crystal & symmetry & case & theory & remark & result & experiment \\
\hline
O11 Ti4 V2 & P1̄ & temperature: 300 & r2SCAN+U & without scattering by spins & largest principal value of the r2SCAN+U BTE lattice thermal conductivity tensor at room temperature 5.06 W/mK; directionally averaged isotopically pure lattice thermal conductivity κ_lat at room temperature from the Boltzmann transport equation with r²SCAN+U 4.34 W/mK; a-axis lattice thermal conductivity κ_lat at room temperature (r2SCAN+U, phonon BTE) 4.54 W/mK; lattice thermal conductivity along the b axis at room temperature (BTE, r2SCAN+U) 4.16 W/mK; κ_ph ∥ c (300 K, BTE, r2SCAN with Hubbard U) 3.93 W/mK & - \\
Fe3Pt & Fm-3m & (211) surface & r2SCAN & - & surface formation energy 2.29 J/m^2 & - \\
C1 N1 Ta2 & P4/mmm & - & G0W0 from r2SCAN & - & G0W0 quasiparticle lifetime of electrons 2 eV above the Fermi level 8.6 fs; inelastic mean free path of electrons at 2 eV from one-shot GW 5.6 nm; inelastic mean free path of electrons at 5 eV from one-shot GW 1.8 nm; G0W0 hole lifetime at 2 eV 8.6 fs; hot-hole inelastic mean free path λ_h at 2 eV from one-shot GW 7.5 nm & - \\
LiVS₂ (lithium vanadium disulfide) & C2/m & - & r2SCAN & - & enthalpy of formation -1.38 eV/atom & - \\
orthorhombic zirconium(IV) nitride & - & - & HSE06 & - & calculated direct band gap 2.02 eV; calculated band gap with SOC 2.01 eV; theoretical density 6.38 g/cm³; formation energy ΔE_cp relative to the most competing phases -17 meV per atom & band gap 1.8 eV (optical absorption); Zr3N4 (cubic Th3P4 type, I-43d): band gap 1.6 eV (direct; spectroscopy combined with theory, soft X-ray spectroscopy); Zr3N4 (phase not stated): density 5.9 g/cm³ \\
Be2 Ge1 O4 & Pnnm & - & r2SCAN & - & percentage of the positive CTE contribution offset by negative-Grüneisen modes at room temperature (r2SCAN) 0.00 %; α_V/3 at room temperature (r2SCAN, full QHA) 7.8 ppm/K & - \\
HfTiN & Cmmm & - & the Boltzmann equation for a metal (r2SCAN, scaled by Ziman's formula, with PBEsol's spin-orbit correction) & - & r2SCAN Ziman electron-phonon resistivity at 77 K, SOC-corrected where applicable 3.22 μΩ cm & - \\
B2 Hf2 In1 Ir5 & P4/mbm & - & r2SCAN & - & theoretical density 16.96 g/cm³; formation energy ΔE_cp relative to the most competing phases 86 meV per atom; cohesive energy 7.06 eV/atom; electronic density of states at the Fermi level N(E_F) 0.24 per eV per atom & - \\
BeAlB3O7 & P-43m & - & HSE06 & - & calculated bandgap energy 9.30 eV & - \\
calcite-type aluminum orthoborate & R3̄c & - & G0W0 from r2SCAN & - & calculated G₀W₀+SOC gap difference E_g(direct) − E_g(fundamental) 0.13 eV & - \\
Al2 Ga4 P4 S3(110) & Imm2 & - & r2SCAN & - & ionization potential 6.29 eV & - \\
Cs4 Pb3 Sn1 & P4̄3n & - & r2SCAN & - & theoretical density 5.17 g/cm³; formation energy ΔE_cp relative to the most competing phases 2 meV per atom; cohesive energy 2.21 eV/atom & - \\
Ba1 F6 Ni2 & Pnma & - & r2SCAN+U & - & bulk elastic modulus 77 GPa & - \\
Al1 Ga2 O4(201̄) & C2/m & - & r2SCAN & - & ionization potential 7.89 eV & - \\
Mg2 P2 Zn1 & P3m1 & - & r2SCANh & - & cell volume per atom 18.3 Å³ per atom & - \\
In3Te4 & R-3m & - & r2SCAN+rVV10 & - & net magnetization 0.00 Bohr magnetons per atom & - \\
Li₂O₂ (lithium peroxide) & Pnnm & - & HSE06 & - & calculated bandgap energy 5.26 eV & Li2O2 (P63/mmc): optical gap 3.0 eV (powder, 295 K, UV/Vis diffuse reflectance) \\
KNaMo2O4 & P63/mmc & - & r2SCAN+U & - & cell volume per atom 12.7 Å³ per atom & - \\
Ag2 Hg1 Se2 Sn1 Te2(100) & C2 & - & r2SCAN+rVV10 & may be polar & surface formation energy 0.67 J/m^2 & - \\
In1 Li3 Sn2 & Cmcm & - & r2SCAN+rVV10 & - & enthalpy of formation -0.30 eV/atom & - \\
Ir2 La1 Os2 Si4 Sr1 & P4̄m2 & - & r2SCAN, with independent particles & - & imaginary refractive index k of the film at 193 nm 1.94; index of refraction of the film at 193 nm 1.99; film thickness required to reach an optical density of 3 at 193 nm 54 nm & - \\
Hf1 Pt4 Ti1 Zn2 & P4/mmm & - & PBEsol & - & calculated bandgap energy 0.00 eV & - \\
Ge3 O4 Sc4 Zn1 & P4̄m2 & - & PBEsol & - & bulk elastic modulus 103 GPa & - \\
B6 Ni12 Pr1 & Cmc2₁ & - & r2SCAN & - & E_p,mid/E_p,max of the three principal plasma energies 0.75; flat-surface absorptance averaged over the solar spectrum 41 %; visible light transmittance of a film 10 nm thick 28 %; Q_LSP (−ε′/ε″) at 633 nm 0.24; spectral reflectance at 633 nm 58 %; reflectance difference between polarizations at 633 nm 3 points & - \\